[MEAM (force field)] δ-titanium mononitride: atomic volume = 9.5 Å³ per atom [observed: volume 9.51 Å³/atom (diffraction)]